According to HSEsol, Sr3HfTi2O9 (P4/mmm) (+1% biaxial strain in the (001) plane) has a calculated lowest direct band-gap energy E_dir of 3.486 eV.

At the GW (G0W0 from PBE) level, wurtzite cadmium(II) selenide (P6₃mc) shows a calculated lowest direct band-gap energy E_dir of 1.124 eV. Measurements on it find a band gap of 1.8 eV (0 K).

At the PBE0 level, scandium orthoniobate (P4̄m2) shows a calculated lowest direct band-gap energy E_dir of 4.239 eV. Experiment gives ScNbO4 (monoclinic wolframite-type, P2/c) a band gap of 4.8 eV (powder, UV-vis diffuse reflectance).

At the HSE06@PBE level, silver(I) orthoborate (R3̄c) (under biaxial strain of +1.5% in the (0001) plane) shows a calculated lowest direct band-gap energy E_dir of 2.169 eV.